Calculated properties

monoclinic Cu5Sn (C2/m) / GGA-PBEsol / calculated energy band gap: 0.00 eV; vs measured: Cu5Sn (phase not stated): band gap 0 eV (metallic, no gap)
cubic MgCd3S4 (P-43m) / GGA-PBEsol / atomic volume: 24.2 Å³ per atom
trigonal Mg2SSe (P3m1) / GGA-PBEsol / calculated energy band gap: 2.73 eV
beta1-Cu3Al (Fm-3m), -0.75% uniaxial strain along [111] / GGA-PBEsol / minimum optical phonon frequency ω_min at the Γ point (imaginary modes negative): 161.5 cm⁻¹
trigonal InB2N3 (P3m1) / SevenNet-l3i5 (machine-learned potential) / elastic tensor component C44: 55.18 GPa / isotropic Poisson ratio (VRH): 0.338 / longitudinal sound velocity v_l (polycrystalline): 7.232 km/s / transverse wave speed c_T in a polycrystalline solid: 3.578 km/s / θ_D from elastic constants: 576.5 K
RaS (Fm-3m) / GGA-PBEsol (remark: without LO-TO splitting) / top zone-centre optical mode: 132 cm⁻¹
orthorhombic Pb3C2Ge (Imm2) / GGA-PBEsol / θ_D from elastic constants: 220.3 K
tetragonal cobalt disilicide (P4/mmm) / RPA@PBEsol (remark: doubtful: it includes the strain energy of another functional's geometry) / formation energy: -0.20 eV per atom; vs measured: CoSi2 (Fm-3m): formation enthalpy -98.7 kJ/mol, or -0.341 eV/atom (powder, 298 K, Knudsen effusion mass spectrometry)